Simulation summary

r2SCAN+rVV10 run on W2B (I4/mcm) finished: net magnetic moment = 0.00 μB per atom
r2SCAN run on ordered W0.9375Mo0.0625B(331) surface (C2, No. 5) finished: surface energy = 2.59 J/m²
r2SCAN run on Hf2CN (R-3m, No. 166), copper interstitial defect (Cu_{i}) finished: binding energy of one added Cu atom = -6.37 eV, volume that one added Cu atom takes up = 15.7 Å³, change of the cell's net moment with one Cu atom added = 0.00 μB
HSE06 run on cubic antiperovskite Ca3PN finished: computed least direct gap = 1.63 eV, density = 2.64 g/cm³, energy above competing phases = 27 meV/atom
r2SCAN run on TiAs (P63/mmc, No. 194) finished: volume = 17.3 Å³ per atom
r2SCAN run on K2CdSnTe4 (I-42m, No. 121) finished: volume = 35.2 Å³ per atom
r2SCAN run on Gd2Ru2O7 (Fd-3m), (210) surface (remark: may be polar) finished: surface energy = 1.72 J/m²
r2SCAN+U run on MgFeP4O12 (C2/c, No. 15) finished: volume = 12.0 Å³ per atom
HSEsol run on beta-Ga2Se3 (Cc, No. 9) finished: volume = 24.3 Å³ per atom [experiment: volume = 24.56 Å³/atom (diffraction)]
r2SCAN+rVV10 run on CeZr6O14 (Pmm2, No. 25) finished: volume = 11.5 Å³ per atom
r2SCAN, against HSE06's band edges run on rankinite (Ca3Si2O7), copper-for-calcium substitution (CuCa) finished: defect's donor level, below the conduction-band bottom = 5.39 eV, defect's acceptor level, above the valence-band top = 3.25 eV, defect's deepest level, from the nearer band edge = 2.92 eV
r2SCAN run on ordered Mg0.75Zn0.25O (R-3m, No. 166) finished: volume = 9.4 Å³ per atom